Computed values

tetragonal YPt₅Al₂ (I4/mmm, tetragonal) by HSE06 → calculated band gap 0.00 eV
rhombohedral ordered Cs₀.₅K₀.₅Br (R3̄m, rhombohedral), at 1 GPa by HSE12 → calculated band gap 5.95 eV
rhombohedral RaSrS₂ (R3̄m, rhombohedral) by r2SCAN+D3(BJ) → mean electronic relative permittivity 4.349, long-wavelength refractive index (mean over directions) 2.085, birefringence (extraordinary less ordinary index) 0.012
trigonal Al₆P₅As (P3m1, trigonal) by PET-OMAD-S+D3(BJ) (machine-learned potential) → elastic constant C44 36.30 GPa, Poisson's ratio (Hill average) 0.290, Vickers hardness (empirical estimate) 6.241 GPa, longitudinal speed of sound in a polycrystal 7.241 km/s, transverse speed of sound in a polycrystal 3.937 km/s, elastic Debye temperature 479.1 K
tetragonal Ta₂Tl (I4/mmm, tetragonal) by HISS → volume 19.3 Å³ per atom
cubic Be₄TeO₃ (P4̄3m, cubic) by HSE06 → calculated band gap 0.64 eV
orthorhombic In₃BP₃As (Amm2, orthorhombic) by r²SCAN → formation energy -0.13 eV per atom
NO2 (P-1), at 2 GPa by optPBE-vdW (remark: without LO-TO splitting) → highest zone-center phonon frequency 1722 cm⁻¹ [experimental value: NO2 (Im-3) at ambient pressure: highest zone-centre phonon 1724 cm⁻¹ (Raman)]
trigonal Sc₂HfIr₂ (P3̄m1, trigonal), uniaxial strain ∥ [112̄0]: +0.75% by PET-MAD-S 1.6 (machine-learned potential) (remark: without LO-TO splitting) → highest zone-center phonon frequency 250 cm⁻¹
AgInGeTe3S (P1) by r²SCAN → bulk modulus 26 GPa
cubic K₂SF₆ (Fm3̄m, cubic) by HLE17 (remark: doubtful) → hole mass (harmonic mean over directions) 7.553 m_e
orthorhombic Rb₂TaCl₃F (Immm, orthorhombic) by SCAN+rVV10 (remark: doubtful: it includes the strain energy of another functional's geometry) → formation energy -1.69 eV per atom